DFT results

PBE0@PBE gives SrCaHf₂O₆ [Imm2] a calculated min. direct gap of 6.735 eV.
PBEsol gives behierite (BTaO₄) a static dielectric constant of 14.5.
PBEsol gives TaNbAsP [Imm2] a lattice constant a of 3.360 angstrom, a b lattice parameter of 3.388 angstrom, a c lattice constant of 11.46 angstrom, a theoretical density of 9.665 g/cc, an average nearest-neighbor distance of 2.539 angstrom and a shortest P nearest-neighbour distance of 2.511 angstrom.
PBEsol predicts that Pb₂ZrNbO₆ [P4/mmm] (uniaxially strained by +3% along [110]) has a DOS near EF (about ±0.2 eV) of 0.333 states/eV per atom and a tension-positive uniaxial stress of 4.190 GPa.
PET-MAD-S 1.6 (machine-learned potential) predicts that La2Cl3Br3 [P-6] has a bulk modulus of 33 GPa.
PBEsol gives BaSr2Sn3O9 [P4/mmm] a volume per atom of 13.6 A^3/atom.
PBE gives CuCr2O4 [Imma] a net magnetization of 0.00 μ_B/atom. Measurements on CuCr2O4 (spinel) find a saturation moment per atom of 0.103 μB (4.2 K, at 10 kOe).
PBE predicts that a 2D slab of BiSbSeTe₂ (+1% in-plane biaxial strain) (remark: doubtful) has an E_vac − E_VBM of 5.14 eV.
PBE predicts that Ga₂AlAs₃ [P6₃mc] has a theoretical density of 4.574 g/cc, an average nearest-neighbor distance of 2.483 angstrom, a lattice constant a of 4.049 angstrom and a c lattice constant of 20.01 angstrom.
r²SCAN gives KTiHf₂O₆ [Amm2] a maximum atom-resolved spin moment of 0.904 μ_B.
LDA predicts that NaCl-type AgCl (under biaxial strain of +1% in the (001) plane) (remark: without LO-TO splitting) has a maximum zone-center phonon frequency (no LO-TO splitting) of 148 cm-1. Measurements on unstrained AgCl (Fm-3m) find a highest zone-centre phonon of 119 cm⁻¹ (25 K, far-infrared reflection).
RPBE gives Pt₂Ni₂Ga₃Al₃ [Pm] (under biaxial strain of -1.5% in the (001) plane) a volume per atom of 15.5 A^3/atom.
r²SCAN predicts that Co2Si [P63/mmc] (at 6 GPa) has a lattice constant a of 3.825 angstrom, a c lattice constant of 4.788 angstrom, a theoretical density of 7.988 g/cc, an average nearest-neighbor distance of 2.270 angstrom and an average distance from the Co site to the atoms in its nearest-neighbour shell of 2.445 angstrom. Measurements on Co2Si (C37, Pnma) at ambient pressure find a density of 7.28 g/cm³.
LDA predicts that TiZrN₂ [P-6m2] has a formation energy from the elements of -2.05 eV per atom.
SevenNet-l3i5 (machine-learned potential) gives CuInC₂O₆ [R-3] (under biaxial strain of +0.75% in the (0001) plane) an E_strained − E_unstrained of 0.742 meV/atom and an average in-plane stress (σxx + σyy)/2 (tensile > 0) of 1.471 GPa.
LDA predicts that wurtzite SiGe [P6₃mc] (uniaxially strained by -1.2% along [0001]) has a lowest zone-center optical phonon frequency (negative if imaginary) of 68.71 cm-1.
PBE predicts that LaLuAl2O6 [I-42m] (-1.5% biaxial strain in the (001) plane) has a lattice constant a of 5.213 angstrom, a c lattice constant of 7.651 angstrom, a theoretical density of 7.407 g/cc, an average nearest-neighbor distance of 1.997 angstrom, a shortest Al nearest-neighbour distance of 1.894 angstrom and a longest center-to-vertex distance in the Al coordination polyhedron of 1.913 angstrom.
SCAN predicts that ZrRuSi [P-62m] has a DOS near EF (about ±0.2 eV) of 0.401 states/eV per atom.
PBEsol gives Sc₂GaN₃ [P-3m1] a lowest zone-center optical phonon frequency (negative if imaginary) of 115.8 cm-1.
PBE predicts that B1 PbS (under biaxial strain of +1% in the (001) plane) has an E_strained − E_unstrained of 2.204 meV/atom and an average in-plane stress (σxx + σyy)/2 (tensile > 0) of 1.288 GPa.
TPSS predicts that MnPtGa [P63/mmc] has a net magnetization of 1.13 μ_B/atom. Measurements on it find a saturation moment per atom of 1.05 μB (Ni2In type, powder, magnetometry).
PBE gives BaBi₂ [P6/mmm] (in the unit cell of BaSb₂) an average nearest-neighbor distance of 3.270 angstrom and a mean bond length between the Bi site and its 3 nearest neighbours of 2.999 angstrom.
PBE gives WMoN₂ [P3m1] (under biaxial strain of -1% in the (0001) plane) an out-of-plane strain normal to (0001) of 0.557 %.
revPBE gives NiCuAl₂ [P4/mmm] a DOS near EF (about ±0.2 eV) of 0.223 states/eV per atom and an avg. Fermi velocity vF of 9.252 10⁵ m/s.